DFT results

We ran LDA on PbSnS₂ (space group Amm2) ((001) plane strained biaxially by -1%) (remark: doubtful: the gap is so narrow that the bands may be inverted) and found that its hole mass (harmonic mean over directions) is 0.211 m_e.

We ran r2SCAN on WRu2Zn (space group P4/mmm) and found that its formation energy is -0.12 eV/atom.

We ran HSE06 on Mn₆AlGe (space group P-6m2) (remark: not the ground state) and found that its net magnetic moment is 3.14 μB/atom.

We ran AM05 on PdPtCu₄Zn₆ (space group I4/mmm) and found that its density of states within about 0.4 eV of the Fermi level is 0.303 states/eV per atom.

We ran HSE06 on In₃LaAs₂ (space group P-3m1) and found that its computed band gap is 0.00 eV.

We ran MS2 on a sheet of CdSnSeTe (+1% biaxial strain in its plane) (remark: doubtful) and found that its electron affinity is 4.57 eV.

We ran HSE06 on DyRu₂BP (space group Cmcm) ((001) plane strained biaxially by -1.5%) and found that its computed band gap is 0.00 eV.

When C₆H₇FO₃ (space group P1) (at a pressure of 4 GPa) is calculated with rVV10, the hole mass (harmonic mean over directions) is 4.549 m_e.

We ran r2SCAN on In₂AsPO₆ (space group R3m) and found that its mean electron effective mass is 0.52 m_e.

We ran PET-OMat-S (machine-learned potential) on Mn₂Cr₃AlS₈ (space group R-3m) and found that its volume is 18.6 Å³/atom.

When Hf₃ZrBi₂P₂ (space group P3m1) is calculated with r2SCAN+SOC, the formation energy is -0.96 eV/atom.

We ran HSE06+D3 on carbon ditelluride (CTe₂) (space group Pbcn) (+2.4% biaxial strain in (001), no Poisson relaxation) (remark: doubtful) and found that its hole mass (harmonic mean over directions) is 0.571 m_e.

We ran PET-OMat-S (machine-learned potential) on Cs2Rb2AuBr2Cl (space group P2/m) and found that its shear modulus (Hill average) is 5.53 GPa, its Young's modulus (Hill average) is 14.11 GPa, its Poisson's ratio (Hill average) is 0.276, its longitudinal speed of sound in a polycrystal is 2.185 km/s, its transverse speed of sound in a polycrystal is 1.216 km/s and its elastic Debye temperature is 112.5 K.

We ran optPBE-vdW on Y₆RuO₁₂ (space group R-3) and found that its formation energy is -3.29 eV/atom.

When TiNbGe2Si2 (space group C2) (-2.4% uniaxial strain along [010]) is calculated with r2SCAN, the lattice constant a is 4.909 Å, the lattice constant b is 8.309 Å, the lattice constant c is 5.009 Å, the density is 6.375 g/cm³, the mean distance to the nearest neighbour is 2.586 Å and the shortest distance from Ti to its first shell of neighbours is 2.608 Å.

We ran r2SCAN on Ag2CuPO4 (space group P1) (-0.8% uniaxial strain along [001]) and found that its volume is 12.7 Å³/atom.

When SnTiSSe₃ (space group Pm) is calculated with BEEF-vdW, the formation energy is -0.71 eV/atom.

We ran SevenNet-l3i5 (machine-learned potential) on Sr₂Au₃AlPb₄ (space group P-4m2) and found that its volume is 28.5 Å³/atom.

We ran HSE06 on Hf4Pd2AgAu5 (space group I4mm) (I4mm order with 10% unlike pairs) (remark: doubtful: it includes the strain energy of another functional's geometry) and found that its formation energy is -0.68 eV/atom.

When Mg₂Y₂Rh₄SnSi₃ (space group C2/m) is calculated with vdW-DF2 (remark: doubtful: it includes the strain energy of another functional's geometry), the formation energy is -0.63 eV/atom.

We ran SevenNet-l3i5+D3(BJ) (machine-learned potential) on silicon(IV) oxide (SiO₂) (space group I4₁/amd) and found that its volume is 8.7 Å³/atom. In the lab, SiO2 (P3221) shows a volume of 12.56 Å³/atom (298 K, diffraction).

We ran GLLB-SC on K2CdSnI6 (space group R3) (+2% biaxial strain in the (0001) plane, other dimensions held) and found that its computed smallest direct gap is 2.540 eV.

When C3H6Cl6Si3 (space group P-1) is calculated with HSE06+D3(BJ) (remark: doubtful), the mean electron effective mass is 2.65 m_e.

We ran r2SCAN on anatase-type zirconium oxide and found that its formation energy is -3.76 eV/atom. When ZrO2 (phase not stated) is measured, the formation enthalpy is -3.8023 eV/atom (298 K).